Computed values

Calculations on sodium lutetium sulfide (NaLuS2) (space group R-3m, no. 166) (under biaxial strain of -3% in the (0001) plane) with r2SCAN meta-GGA yield a computed VBM–CBM gap of 2.36 eV.

With MS2, we obtain for SbAlO3 (space group Pm-3m, no. 221) a cell volume per atom of 10.3 Å³/atom.

With HISS, we obtain for ZnCoP2O7 (space group P1, no. 1) a max. atomic spin moment ms of 2.688 μ_B.

Calculations on CaNiCu2 (space group R3m) with HSE06 hybrid DFT (remark: without LO-TO splitting) yield a top zone-centre optical mode of 248 cm⁻¹.

With DFT (PBEsol), we obtain for calcium mercury oxide (Ca4HgO5) (space group I4/m, no. 87) (in the Cd4HgO5 lattice) (remark: without LO-TO splitting) a top zone-centre optical mode of 409 cm⁻¹.

Calculations on CaAl2Si2-type BaCd2As2 (space group P-3m1, no. 164) (1 GPa) with PET-OMat-S (machine-learned potential) yield an average κL at 300 K of 2.683 W/(m·K), a lattice thermal conductivity perpendicular to the c axis at 300 K of 2.915 W/(m·K), a κL along the c axis at 300 K of 2.219 W/(m·K) and an orientation-averaged phonon thermal conductivity at 300 K for isotopically pure material of 2.702 W/(m·K). When BaCd2As2 (P-3m1) at ambient pressure is measured, the thermal conductivity is 2.83 W/(m K) (polycrystal, 295 K, laser flash) and the thermal conductivity is 2.8 W/(m K) (polycrystal, 300 K, less the electrons' part).

Calculations on lanthanum lutetium cobalt silicide (La3LuCo4Si4) (space group I4mm, no. 107) with DFT (PBEsol) (remark: doubtful: it relaxed to a cell whose proportions differ from the given one's by over 8%) yield a cell volume per atom of 18.3 Å³/atom.

With r2SCAN meta-GGA, we obtain for Cs2NaZnF6 (space group Fm-3m) (at 8 GPa) (remark: without LO-TO splitting) a top zone-centre optical mode of 462 cm⁻¹.